First-principles data

| formula | space group | case | theory | mean atomic volume [Å^3/atom] | experimental value |
|---|---|---|---|---|---|
| Cd2HgS3 | Imm2, #44 | -0.75% biaxial strain in the (001) plane | MACE-MPA-0+D3(BJ) (machine-learned potential) | 26 | - |
| A15 SnZr3 | Pm-3n, #223 | - | MACE-MPA-0 (machine-learned potential) | 22 | volume = 22.31 Å³/atom (diffraction) |
| GeSi2 | P3m1 | - | GFN1-xTB (tight binding) | 23 | - |
| ordered Ba0.5Sr0.5F2 | P4/mmm, #123 | +1% biaxial strain in the (100) plane | PBE | 19 | - |
| B2NP | P-6m2 | - | rev-vdW-DF2 | 12 | - |
| rock-salt titanium mononitride | Fm-3m, #225 | +0.75% uniaxial strain along [110] | PBE | 10 | unstrained TiN (Fm-3m): volume = 9.49 Å³/atom (diffraction) |
| AlGa2GdO6 | R3, #146 | +0.75% uniaxial strain along [0001] | MACE-MPA-0 (machine-learned potential) | 11 | - |
| Au2S3 (auric sulfide) | Fdd2, #43 | - | PBE | 22 | - |
| Ga4As3P | P-43m | - | r2SCAN | 22 | - |
| ScGaB2N4 | Amm2 | -0.5% uniaxial strain along [010] | AM05 | 9 | - |
| Ag2Cu7Pt3 | P-4m2, #115 | - | EAM (force field) | 13 | - |
| L12 Ir3Ta | - | - | PBE | 15 | volume = 14.70 Å³/atom (diffraction) |
| ordered GeS0.4Se0.6 | R-3m, #166 | - | LDA | 21 | - |
| Sc2Se2Te | I-4m2, #119 | - | RPBE | 30 | - |
| TiSi (titanium monosilicide) | Cmmm, #65 | +1% uniaxial strain along [100] | LDA | 14 | - |
| ordered Cd0.75Zn0.25Se | P2_1, #4 | +1.5% uniaxial strain along [001] | PBE | 28 | - |